Simulation summary

PBEsol gives rosiaite-type PbSb2O6 (remark: doubtful) a mean κ_lat (T = 300 K) of 5.440 W m-1 K-1, a κph(300 K) perpendicular to the c axis of 6.881 W m-1 K-1, a κL,c(300 K) of 2.558 W m-1 K-1 and an average κL at 300 K (isotopically pure) of 5.465 W m-1 K-1. r2SCAN gives AgAl4 (I4/mmm, #139) (on the lattice of CuAl4) a calculated band gap Eg of 0.00 eV. LDA gives InScN2 (P-4m2, #115) a Debye temperature ΘD from the average sound velocity of 397.2 K. In experiments on SnS (Pnma), the volume is 24.31 Å³/atom (diffraction). PBEsol predicts that SnS (P42/mmc, #131) has an atomic volume of 25.5 Å³ per atom. PET-OMAD-S (machine-learned potential) predicts that RuCoAl2 (P4/mmm, #123) has a shear modulus (VRH average) of 110.9 GPa, an E_VRH of 278.7 GPa, an elastic tensor component C11 of 304.7 GPa, an elastic tensor component C12 of 129.6 GPa, an elastic tensor component C13 of 132.6 GPa and an elastic tensor component C33 of 316.4 GPa. PBEsol gives rock-salt SrTe (Fm-3m) (at 1 GPa) an atomic volume of 35.0 Å³ per atom. When K2PtBr4 (P4/mmm) is measured, the formation enthalpy is -920.5 kJ/mol, or -1.363 eV/atom (single crystal, 298 K). LDA gives K2PtBr4 (P4/mmm, #123) a formation energy from the elements of -1.37 eV atom⁻¹. PBEsol gives hexagonal close-packed Lu an in-plane ρ0 × λ (⊥ c) of 13.49 10⁻¹⁶ Ω m² and a bulk resistivity × MFP, c direction of 5.860 10⁻¹⁶ Ω m².